{"compound": "Fe2Mo", "space_group": "P63/mmc, hexagonal", "system": "biaxially strained by +2% in the (10-10) plane", "method": "PET-OMat-S (machine-learned potential)", "volume per atom [Å³/atom]": 12.5}
{"compound": "La4Se3S2O2", "space_group": "Amm2, orthorhombic", "system": "at 0.5 GPa", "method": "MACE-MPA-0 (machine-learned potential)", "volume per atom [Å³/atom]": 24.7}
{"compound": "GeZr2O6", "space_group": "C2, monoclinic", "method": "PBE", "volume per atom [Å³/atom]": 21.7}
{"compound": "Al4Te2SeS", "space_group": "P3m1, trigonal", "method": "PBE+D3", "volume per atom [Å³/atom]": 27.4}
{"compound": "TiWO5", "space_group": "Pmn21, orthorhombic", "system": "biaxially strained by -0.5% in the (010) plane", "method": "PBEsol", "volume per atom [Å³/atom]": 12.9}
{"compound": "Be8MnZn4", "space_group": "I4/mmm, tetragonal", "method": "PBE", "volume per atom [Å³/atom]": 10.6}
{"compound": "BaSrZr2O6", "space_group": "P4/mmm, tetragonal", "system": "biaxially strained by -3% in the (001) plane", "method": "rigid-ion Morse (force field)", "volume per atom [Å³/atom]": 13.9}
{"compound": "CaBeO4", "space_group": "P21/c, monoclinic", "method": "MACE-MPA-0+D3(BJ) (machine-learned potential)", "volume per atom [Å³/atom]": 9.6}
{"compound": "wurtzite CdTe", "method": "revPBE+D3", "volume per atom [Å³/atom]": 34.1, "experimental value": "CdTe (F-43m): volume = 34.01 Å³/atom (diffraction)"}
{"compound": "Ag2GaAlS4", "space_group": "Aem2, orthorhombic", "method": "r2SCAN+rVV10", "volume per atom [Å³/atom]": 21.3}
{"compound": "CSi2", "space_group": "P-3m1, trigonal", "system": "ε_[11-20] = +1.5%, uniaxial", "method": "Tersoff (force field)", "volume per atom [Å³/atom]": 12.9}
{"compound": "ZrTi2N3", "space_group": "Immm", "method": "PET-OMAD-S (machine-learned potential)", "volume per atom [Å³/atom]": 10.2}
{"compound": "AlSbO4", "space_group": "P3121", "method": "SevenNet-0 (machine-learned potential)", "volume per atom [Å³/atom]": 16.2}
{"compound": "Fe7Mo", "space_group": "P-6m2", "system": "at 4 GPa", "method": "r2SCAN+rVV10", "volume per atom [Å³/atom]": 10.4}
{"compound": "In2AlGaO6", "space_group": "Cm, monoclinic", "system": "biaxially strained by +0.75% in the (001) plane", "method": "PBEsol", "volume per atom [Å³/atom]": 12.2}
{"compound": "Ba2LaSbO6", "space_group": "R-3, rhombohedral", "method": "PBE", "volume per atom [Å³/atom]": 16.5}